First-principles data

W2Si3Ge in Amm2, (010) surface, 9.1 Å film
functional: PBE
WF: 4.41 eV

CaSiGe in R3m, (11-20) surface, 11.7 Å film
functional: LDA
WF: 3.32 eV

Mg2PtAg in P4/mmm, No. 123, (110) slab, film thickness 4.4 Å
functional: PBEsol
WF: 3.76 eV

ZrCuSi2 in P4/nmm, No. 129, (100) slab, film thickness 5.5 Å
functional: WC
WF: 4.07 eV

tantalum arsenide in I41md, No. 109, (110) slab, film thickness 3.6 Å
functional: HSE06
remark: doubtful
WF: 4.37 eV

L12 Cu3Au, (111) slab, film thickness 6.4 Å
functional: WC
remark: doubtful: the k-mesh, or the interpolation on it, may be too coarse
WF: 5.15 eV

CoNiAl2 in P4/mmm, No. 123, (110) slab, film thickness 9.9 Å
functional: r²SCAN
WF: 4.88 eV

AlCu, (001) thin film, approximately 13 Å thick, indexed in the unit cell of the ordered structure
functional: r²SCAN
WF: 4.62 eV

dhcp Co in P63/mmc, (0001) surface, 9.9 Å film
functional: PBEsol
WF: 5.08 eV
measured: Co (hcp, P63/mmc): work function 5.1 eV ((0001) face, 300 K, photoemission)

WC-type zirconium monotelluride, (11-20) slab, film thickness 11.4 Å
functional: PBE
WF: 3.64 eV

sodium iron arsenide in P4/nmm, No. 129, (100) slab, film thickness 7.7 Å
functional: PBEsol
remark: doubtful
WF: 3.23 eV
measured: NaFeAs (P4/nmm): work function 2.45 eV (on the (001) face, by laser photoemission, on a cleaved crystal)

zirconium nitride in P63/mmc, No. 194, (10-10) slab, film thickness 5.5 Å
functional: PBE
WF: 3.46 eV
measured: ZrN (Fm-3m): work function 3.9 eV

HfVNiSi2 in I-4m2, No. 119, (100) slab, film thickness 7.5 Å
functional: PBE
WF: 4.33 eV

Co2Cu in I4/mmm, No. 139, (110) slab, film thickness 7.2 Å
functional: PBE
WF: 4.68 eV

molybdenum monocarbide in F-43m, No. 216, (110) slab, film thickness 4.9 Å
functional: PBE
WF: 4.71 eV
measured: MoC (phase not stated): work function 3.8 eV

ruthenium dioxide in P42/mnm, No. 136, (100) slab, film thickness 4.5 Å
functional: PBEsol
WF: 5.37 eV
measured: RuO2 (P42/mnm): work function 5 eV

MoCo3 in Pm-3m, No. 221, (111) slab, film thickness 8.2 Å
functional: PBE
WF: 5.08 eV

WAl5 in P6322, No. 182, (10-10) slab, film thickness 8.4 Å
functional: PBE
WF: 4.19 eV

Nb2Cr2CN in P4mm, (110) surface, 6.4 Å film
functional: PBEsol
remark: doubtful
WF: 4.11 eV

AlB2-type yttrium diboride, (11-20) slab, film thickness 9.8 Å
functional: PBEsol
WF: 3.04 eV

tantalum phosphide in I41md, No. 109, (110) slab, film thickness 4.7 Å
functional: PBEsol
WF: 4.65 eV

ordered Ga0.4Al0.6 in C2/m, No. 12, (010) slab, film thickness 5.9 Å
functional: r²SCAN
WF: 4.35 eV

ordered Ge0.5Si0.5C in R3m, No. 160, (11-20) slab, film thickness 4.7 Å
functional: AM05
WF: 4.89 eV

oP10-iron tetraboride, (010) slab, film thickness 10.5 Å
functional: r²SCAN
WF: 5.86 eV